## scheelite LuNbO4 (I41/a, tetragonal)
N12 results
mean electronic dielectric constant ε∞: 4.716
directionally averaged long-wavelength refractive index: 2.172
birefringence (ne − no): -0.078

## Y3Sc2GaN6 (P4/mmm, tetragonal)
PBEsol results
remark: without LO-TO splitting
maximum zone-center phonon frequency (no LO-TO splitting): 676 cm⁻¹

## LiAu2ZnAl (P3m1)
SevenNet-0 (machine-learned potential) results
average volume per atom: 18 Å3/atom

## TiSiO4 (F-43m, cubic)
SevenNet-l3i5 (machine-learned potential) results
vL (polycrystal): 8.629 km/s
aggregate shear-wave velocity VS: 3.625 km/s
θD from the mean sound velocity: 442.5 K

## SnZnTe2 (P3m1)
r2SCAN+rVV10 results
frequency of the lowest Γ-point optical mode (negative values denote imaginary frequencies): 17.35 cm⁻¹

## ScZrRh2 (P4/mmm)
r2SCAN results
D(E) averaged from about 0.2 eV below to about 0.2 eV above EF: 0.758 states/eV per atom
polarization-averaged intraband plasma energy: 5.625 eV
Drude plasma frequency for light polarized in the basal plane: 5.396 eV
ωp ∥ c: 6.057 eV
direction-averaged ρλ: 8.671 10⁻¹⁶ Ω m²
resistivity–mean free path product in the basal plane: 9.130 10⁻¹⁶ Ω m²

## TaW3Mo2 (Cmm2, orthorhombic)
PBEsol results
room-temperature resistivity: 6 μΩ·cm

## WRuNi2 (I-4m2, tetragonal)
LDA results
D(E) averaged from about 0.2 eV below to about 0.2 eV above EF: 0.865 states/eV per atom
average electron speed at the Fermi level: 2.870 10⁵ m/s

## BaTiF6 (Cmme, orthorhombic)
PBEsol results
remark: without LO-TO splitting
maximum zone-center phonon frequency (no LO-TO splitting): 569 cm⁻¹

## cubic Sr2Si, (001) plane strained biaxially by +0.8%
r2SCAN results
E(ε) − E(0): 1.007 meV atom⁻¹
average in-plane stress (tensile positive): 0.612 GPa

## Ca3At2I4 (P-1)
r2SCAN+D3(BJ) results
E_f: -2.0 eV atom⁻¹

## MgScNS (P4/mmm, tetragonal)
LAK results
hole effective mass (harmonic mean over directions): 0.389 m_e

## 2H-WS2 (P63/mmc), at 1.5 GPa
DD-RSH-CAM results
theoretical VBM–CBM gap: 1.4 eV
experiment: WS2 (2H, P63/mmc) at ambient pressure: band gap 1.35 eV

## CdMn2SnO6 (R3, rhombohedral)
r2SCAN results
average volume per atom: 11 Å3/atom

## Cs2BaCd2Se4 (C2/m, monoclinic)
r2SCAN results
a-axis length: 17.44 Å
length of lattice vector b: 4.536 Å
c-axis lattice parameter: 8.698 Å
volumetric mass density: 4.862 g/cm3
average distance from each atom to its closest neighbor: 2.946 Å
angle between the a and c axes of the conventional cell: 110.4 degrees

## FrYO2 (P63/mmc)
HSE06 results
compression modulus: 84 GPa